Computed values

## Ba2ZrNbO6 [P4/mmm]
MACE-MPA-0 (machine-learned potential) results
elastic constant C$_{44}$: 63.70 GPa

## GeSn2SSe2 [P3m1]
PET-OMAD-S (machine-learned potential) results
elastic constant C$_{44}$: 29.62 GPa
ν$_H$: 0.301
aggregate compressional wave velocity V$_P$: 3.469 km/s
polycrystalline shear wave velocity: 1.851 km/s
Debye characteristic temperature from elastic data: 213.7 K

## CaZrO$_2$F$_2$ [R3m]
SevenNet-0 (machine-learned potential) results
elastic constant C$_{44}$: 67.16 GPa
ν$_H$: 0.307
aggregate compressional wave velocity V$_P$: 6.738 km/s
polycrystalline shear wave velocity: 3.559 km/s
Debye characteristic temperature from elastic data: 506.4 K

## Mg2ZrTiS6 [R3]
PET-OMAD-S (machine-learned potential) results
elastic constant C$_{44}$: 31.60 GPa
ν$_H$: 0.320
aggregate compressional wave velocity V$_P$: 6.004 km/s
polycrystalline shear wave velocity: 3.088 km/s
Debye characteristic temperature from elastic data: 381.5 K

## Ge$_3$C [R3m]
PET-OMat-S (machine-learned potential) results
elastic constant C$_{44}$: 48.50 GPa
ν$_H$: 0.262
Vickers hardness (empirical model): 6.974 GPa
aggregate compressional wave velocity V$_P$: 5.144 km/s
polycrystalline shear wave velocity: 2.921 km/s
Debye characteristic temperature from elastic data: 371.5 K

## ScCo$_2$ [Fd$\bar{3}$m]
PBEsol results
elastic constant C$_{44}$: 70.15 GPa
largest atomic spin magnetic moment: 0.841 μ_B
ν$_H$: 0.227
aggregate compressional wave velocity V$_P$: 5.015 km/s
polycrystalline shear wave velocity: 2.979 km/s
Debye characteristic temperature from elastic data: 418.2 K
measured: Debye temperature = 457 K (MgCu2 type, calorimetric, extrapolated to 0 K)

## ZnSiO$_3$ [R32]
rigid-ion Morse (force field) results
elastic constant C$_{44}$: 44.15 GPa

## VAl$_3$O$_6$ [R3]
MACE-MPA-0 (machine-learned potential) results
elastic constant C$_{44}$: 102.6 GPa
ν$_H$: 0.284
aggregate compressional wave velocity V$_P$: 9.440 km/s
polycrystalline shear wave velocity: 5.185 km/s
Debye characteristic temperature from elastic data: 821.0 K

## CoCuAl$_2$ [P3m1]
MACE-MPA-0 (machine-learned potential) results
elastic constant C$_{44}$: 43.17 GPa

## AgInPb$_2$ [P$\bar{6}$m2]
MACE-MPA-0 (machine-learned potential) results
elastic constant C$_{44}$: 12.01 GPa
ν$_H$: 0.422

## Nb$_6$WC$_2$N$_5$ [P3m1]
MACE-MPA-0 (machine-learned potential) results
elastic constant C$_{44}$: 83.86 GPa

## CaAuAs [P63/mmc]
PBE results
elastic constant C$_{44}$: 23.16 GPa

## ordered Hg$_{0.5}$Zn$_{0.5}$S$_{0.5}$Se$_{0.5}$ [P4/mmm]
PET-OMat-S (machine-learned potential) results
elastic constant C$_{44}$: 25.98 GPa
ν$_H$: 0.309
aggregate compressional wave velocity V$_P$: 3.609 km/s
polycrystalline shear wave velocity: 1.899 km/s
Debye characteristic temperature from elastic data: 230.0 K

## TiRhCu2Al8 [P422]
SevenNet-0 (machine-learned potential) results
remark: doubtful: it relaxed to a cell whose proportions differ from the given one's by over 8%
elastic constant C$_{44}$: 13.46 GPa
ν$_H$: 0.449
aggregate compressional wave velocity V$_P$: 5.172 km/s
polycrystalline shear wave velocity: 1.577 km/s
Debye characteristic temperature from elastic data: 213.9 K

## KNaSe [P4/nmm]
PET-MAD-S 1.6+D3(BJ) (machine-learned potential) results
elastic constant C$_{44}$: 9.17 GPa
ν$_H$: 0.287
aggregate compressional wave velocity V$_P$: 3.779 km/s
polycrystalline shear wave velocity: 2.066 km/s
Debye characteristic temperature from elastic data: 219.7 K

## GaB$_4$N$_5$ [R3m]
PET-MAD-S 1.6 (machine-learned potential) results
elastic constant C$_{44}$: 196.1 GPa
ν$_H$: 0.188
Vickers hardness (empirical model): 36.40 GPa
aggregate compressional wave velocity V$_P$: 11.94 km/s
polycrystalline shear wave velocity: 7.397 km/s
Debye characteristic temperature from elastic data: 1276 K

## Hg3S2Se [P3m1]
SevenNet-l3i5 (machine-learned potential) results
elastic constant C$_{44}$: 11.29 GPa
ν$_H$: 0.373
aggregate compressional wave velocity V$_P$: 2.961 km/s
polycrystalline shear wave velocity: 1.335 km/s
Debye characteristic temperature from elastic data: 147.0 K

## wurtzite InSb [P63mc]
PBE results
remark: doubtful
elastic constant C$_{44}$: 15.60 GPa
ν$_H$: 0.288
Vickers hardness (empirical model): 2.829 GPa
aggregate compressional wave velocity V$_P$: 3.398 km/s
polycrystalline shear wave velocity: 1.855 km/s
Debye characteristic temperature from elastic data: 186.4 K
measured: InSb (F-43m): Poisson's ratio = 0.298 (isotropic average of measured elastic constants), longitudinal speed of sound = 3.4 km/s, transverse speed of sound = 1.91 km/s (293 K); InSb (phase not stated): Debye temperature = 205 K (listed as high-temperature value); InSb (sphalerite, F-43m): Vickers hardness = 2.2 GPa (50 g load)

## ScBN2 [P4/mmm], at 6 GPa
SevenNet-0 (machine-learned potential) results
elastic constant C$_{44}$: 100.0 GPa

## K$_6$HgTe$_4$ [P6$_3$mc]
PET-MAD-S 1.6 (machine-learned potential) results
elastic constant C$_{44}$: 7.94 GPa
ν$_H$: 0.304
aggregate compressional wave velocity V$_P$: 2.607 km/s
polycrystalline shear wave velocity: 1.384 km/s
Debye characteristic temperature from elastic data: 134.4 K

## α-SnO
optB88-vdW results
elastic constant C$_{44}$: 20.95 GPa
ν$_H$: 0.263

## In2GaAlS6 [R3]
MACE-MPA-0 (machine-learned potential) results
elastic constant C$_{44}$: 11.45 GPa
ν$_H$: 0.390
aggregate compressional wave velocity V$_P$: 4.708 km/s
polycrystalline shear wave velocity: 1.997 km/s
Debye characteristic temperature from elastic data: 246.2 K

## B2 MgLi
PBEsol results
elastic constant C$_{44}$: 29.23 GPa
ν$_H$: 0.230
aggregate compressional wave velocity V$_P$: 6.141 km/s
polycrystalline shear wave velocity: 3.635 km/s
Debye characteristic temperature from elastic data: 442.4 K

## RuRhAl2 [Fm-3m], on the lattice of RuCoAl2
r2SCAN results
elastic constant C$_{44}$: 159.3 GPa
ν$_H$: 0.267
aggregate compressional wave velocity V$_P$: 7.633 km/s
polycrystalline shear wave velocity: 4.305 km/s
Debye characteristic temperature from elastic data: 617.2 K

## ordered AlSb$_{0.75}$As$_{0.25}$ [P$\bar{4}$3m]
PBE results
elastic constant C$_{44}$: 38.95 GPa
ν$_H$: 0.256
Vickers hardness (empirical model): 4.660 GPa
aggregate compressional wave velocity V$_P$: 4.854 km/s
polycrystalline shear wave velocity: 2.780 km/s
Debye characteristic temperature from elastic data: 301.1 K

## Al$_3$PAsSb [P3m1]
PET-MAD-S 1.6 (machine-learned potential) results
elastic constant C$_{44}$: 32.96 GPa
ν$_H$: 0.265
Vickers hardness (empirical model): 5.415 GPa
aggregate compressional wave velocity V$_P$: 5.629 km/s
polycrystalline shear wave velocity: 3.185 km/s
Debye characteristic temperature from elastic data: 364.8 K

## CuBiO$_3$ [R$\bar{3}$c]
PBE results
elastic constant C$_{44}$: 51.87 GPa
ν$_H$: 0.308
aggregate compressional wave velocity V$_P$: 4.451 km/s
polycrystalline shear wave velocity: 2.344 km/s
Debye characteristic temperature from elastic data: 322.9 K

## Cd2AsBr [P3m1]
PET-OMat-S+D3(BJ) (machine-learned potential) results
remark: doubtful: the cell is unstable against strain in DFT
elastic constant C$_{44}$: 3.14 GPa
ν$_H$: 0.379
aggregate compressional wave velocity V$_P$: 2.772 km/s
polycrystalline shear wave velocity: 1.222 km/s
Debye characteristic temperature from elastic data: 130.7 K

## InGaNAs [R3m]
SevenNet-0 (machine-learned potential) results
elastic constant C$_{44}$: 22.15 GPa
ν$_H$: 0.443
Vickers hardness (empirical model): 1.251 GPa

## ordered Hg$_{0.125}$Cd$_{0.875}$S$_{0.75}$Te$_{0.25}$ [P3m1]
SevenNet-0 (machine-learned potential) results
elastic constant C$_{44}$: 10.69 GPa
ν$_H$: 0.371
aggregate compressional wave velocity V$_P$: 3.423 km/s
polycrystalline shear wave velocity: 1.550 km/s
Debye characteristic temperature from elastic data: 170.0 K

## CrMoN$_2$ [R$\bar{3}$m]
SevenNet-l3i5 (machine-learned potential) results
remark: not the ground state; doubtful: it relaxed to a cell whose proportions differ from the given one's by over 8%
elastic constant C$_{44}$: 31.46 GPa

## rock-salt SnSb [Fm-3m]
PBE results
elastic constant C$_{44}$: 13.40 GPa